Within DFT-LDA, monoclinic Hf2GeSi3 in C2 is found to have a theoretical band gap E_g of 0.00 eV.
monoclinic Sc4Y3N7 in Cm (-3% biaxial strain in the (001) plane, other dimensions held) was studied in r2SCAN+rVV10, where its theoretical band gap E_g equals 0.24 eV.
Within RPBE, trigonal YGaIn2N4 in P3m1 is found to have a theoretical band gap E_g of 0.58 eV.
monoclinic Al3Ga3N5P in Cm (+1.5% biaxial strain in the (001) plane) was studied in PBE+D4 (remark: doubtful: so small a gap may close between the k-points), where its theoretical band gap E_g equals 0.02 eV.
monoclinic Pb2SeTe in C2/m (C2/m order) was studied in DFT (PBEsol), where its theoretical band gap E_g equals 0.35 eV. In the lab, PbSe0.5Te0.5 (alloy, Fm-3m) shows a band gap of 0.3 eV (300 K, optical gap).
PbSe in Fm-3m (on the lattice of PbS) was studied in r2SCAN meta-GGA (remark: doubtful: the k-points may have missed a band edge, or a crossing of bands), where its theoretical band gap E_g equals 0.40 eV. In the lab, unstrained PbSe (Fm-3m) shows a band gap of 0.26 eV (295 K, optical absorption edge).
tetragonal BeLiAs in P4/nmm (+1% uniaxial strain along [100]) was studied in GW (G0W0 from PBE), where its theoretical band gap E_g equals 1.55 eV.
Within DFT (PBEsol), PbAs2S4 in Pnma is found to have a theoretical band gap E_g of 0.73 eV.
Within DFT-LDA, cubic AlCuAgPt in F-43m (on the lattice of NiAgCuAl) is found to have a theoretical band gap E_g of 0.00 eV.
hexagonal SnKPBr2 in P-6m2 was studied in r2SCAN meta-GGA, where its theoretical band gap E_g equals 0.00 eV.
PbTiO3 in Amm2 (-3% biaxial strain in the (100) plane, other dimensions held) was studied in DFT (PBEsol), where its theoretical band gap E_g equals 1.86 eV.
Within r2SCAN meta-GGA, rhombohedral MnLiS2 in R-3m (-2.25% biaxial strain in the (10-10) plane) (remark: not the ground state) is found to have a theoretical band gap E_g of 0.00 eV.